Computed values

Compound; Space group; System; Method; Remark; Result; experiment
Ba3Bi2TeO9; P-3c1; on the r2SCAN structure; G0W0@r2SCAN; -; theoretical band gap 3.60 eV; -
Ca1 O3 Pt1; Cmcm, no. 63; -; SCAN; -; bulk modulus 175 GPa; -
zinc blende mercury selenide; F-43m, no. 216; -; rev-vdW-DF2; -; "longitudinal speed of sound 2.83 km/s; transverse speed of sound 1.24 km/s; Debye temperature 132 K"; Debye temperature 151 K
sursassite Mn2Al3Si3O11(OH)3; -; -; r2SCAN+U, Reuss's bound at 300 K; -; bulk modulus 135 GPa; -
KB3O5 (potassium triborate); P2_1/c, no. 14; -; revPBE; -; volume 13.3 Å³ per atom; -
calcite-type VBO3; R-3c; -; vdW-DF2; -; theoretical band gap 0.00 eV; -
orthorhombic ruthenium sesquisilicide; -; -; LAK; -; "lattice constant a 11.135 Å; lattice constant b 8.982 Å; lattice constant c 5.563 Å"; a = 10.991, b = 8.905, c = 5.495 Å (diffraction, on the paper's own axes)
MoSi2-type OsAl2; -; -; r²SCAN; -; energy of formation -0.64 eV per atom; -
Na2W2O7 (sodium ditungstate); Cmce, no. 64; -; HSEsol; -; volume 14.2 Å³ per atom; volume 14.36 Å³/atom (diffraction)
Ir (iridium); -; -; r²SCAN; -; lattice constant a 3.844 Å; a = 3.839 Å (fcc, synthetic)
Gd1 Rh2 Si2; I4/mmm, no. 139; -; r2SCANh; -; volume 16.3 Å³ per atom; -
CoSb2O6 (cobalt antimonate); P4_2/mnm, no. 136; -; r2SCAN0; -; volume 11.0 Å³ per atom; volume 11.14 Å³/atom (diffraction)
Ba1 O8 Se1 V2; Pnma, no. 62; -; RPBE; it relaxed far from the starting structure; energy of formation -2.04 eV per atom; -
NaNO2; Imm2; -; r2SCANh; -; highest phonon at Γ with LO-TO splitting 1437 cm⁻¹; -
orthorhombic perovskite scandium aluminate; -; -; BLYP; -; bulk modulus 195 GPa; bulk modulus 218 GPa (isothermal equation of state from diffraction to 5.2 GPa)
NdVO4 (neodymium vanadate); I4_1/amd, no. 141; -; GGA-PBE; the highest polar mode's; TO phonon at Γ 781 cm⁻¹; -
Ba2 In1 Te5 Y1; Cmc2_1, no. 36; -; r²SCAN; -; energy of formation -1.58 eV per atom; -
pyrochlore yttrium dititanate; -; -; vdW-DF3-opt2; -; bulk modulus 196 GPa; bulk modulus 170.7 GPa (single crystal, resonant ultrasound spectroscopy)
Th3Si2; P4/mbm; -; HSE06+D3; -; volume 24.4 Å³ per atom; volume 25.50 Å³/atom (diffraction)
AgGaTe2 (silver gallium telluride); I-42d, no. 122; -; HSE06+D3; -; "lattice constant a 6.270 Å; lattice constant c 11.907 Å"; a = 6.301, c = 11.96 Å (chalcopyrite, 298 K)
Nb (niobium); -; -; optB88-vdW; -; "longitudinal speed of sound 4.80 km/s; transverse speed of sound 1.43 km/s; Debye temperature 169 K"; longitudinal speed of sound 5068 m/s (293 K), transverse speed of sound 2090 m/s, Debye temperature 275 K (bcc, 298 K)
pyrite-type manganese diselenide; -; -; HSE06; -; energy of formation -0.71 eV per atom; formation enthalpy -180.5 kJ/mol (single crystal, 298.15 K, recalculated from 630-760 K with estimated heat capacity, emf)
Ge1 Ru2 V1; Fm-3m, no. 225; -; r2SCANh; -; volume 13.3 Å³ per atom; -
NaBaP3O9; P212121; -; revTPSS; -; "lattice constant a 5.864 Å; lattice constant b 11.156 Å; lattice constant c 12.410 Å"; a = 5.785, b = 11.055, c = 12.278 Å (diffraction, on the paper's own axes)